Computed values

According to r2SCAN, BaZrAsPO₈ (space group Cm, monoclinic) (remark: doubtful: the cell and its end members may not have kept one structure) has a ΔE_mix vs. C2/m BaZrAs₂O₈ and C2/m BaZrP₂O₈ of 3.297 meV atom⁻¹.
According to LDA, Sn3Pb (space group Pm-3m) has a highest Γ-point phonon frequency of the simulation cell of 87.13 cm-1 and a ΔE_mix vs. Fm3̄m Pb and Fm3̄m Sn of 9.844 meV atom⁻¹.
According to PBEsol, Pb₅C₂Ge₃ (space group Cm, monoclinic) has an average volume per atom of 26 Å3/atom.
At the rigid-ion Morse (force field) level, BaSr2Sc4O9 (space group R-3m) shows an average volume per atom of 14 Å3/atom.
At the vdW-DF2 level, Y₄Au₃Cd (space group P4/mmm, tetragonal) (on the lattice of Y4Au3Zn) shows a density of electronic states g(E) within roughly 0.2 eV on either side of the Fermi level of 0.706 states/eV per atom.
At the AM05 level, AlNbO₄ (aluminum niobate) (space group F4̄3m, cubic) (remark: doubtful) shows a reciprocal of the direction-averaged inverse hole effective mass of 2.345 m₀.
According to mBEEF, RbKCdTe2 (space group I-4m2) has an average volume per atom of 41 Å3/atom.
According to PBEsol, Cu2Ga2O5 (space group R3m) has a net spin moment of 0.2 Bohr magnetons per atom.
At the AM05 level, AuPt₃ (space group I4/mmm, tetragonal) shows an average volume per atom of 15 Å3/atom.
At the HSE06 level, Ni2SiO4 (space group Fd-3m) (+3% biaxial strain in the (111) plane, other dimensions held) shows a net spin moment of 0.6 Bohr magnetons per atom.
At the PBEsol+D3(BJ) level, NaTlS (space group P3m1) (remark: without LO-TO splitting) shows an ω_max(Γ) of 224 cm-1.
In the lab, CaO (Fm-3m) shows a volume of 13.94 Å³/atom (298 K, diffraction). According to rigid-ion Morse (force field), CaO (calcium oxide) (space group P6₃/mmc, hexagonal) has an average volume per atom of 17 Å3/atom.
At the PBEsol level, CsAgS (space group P6₃/mmc, hexagonal) (remark: without LO-TO splitting) shows an ω_max(Γ) of 205 cm-1.
According to optB88-vdW, Sr₂FeO₂F₂ (space group I4/mmm, tetragonal) (-3.6% uniaxial strain along [110], other dimensions held) has a net spin moment of 0.5 Bohr magnetons per atom.
At the PBEsol level, HfTi2V6Mn3 (space group Immm) (-1.2% biaxial strain in the (001) plane) shows an average volume per atom of 13 Å3/atom.
According to PBEsol, MgBeZn₄Se₂Te₄ (space group Cm, monoclinic) has an average volume per atom of 26 Å3/atom.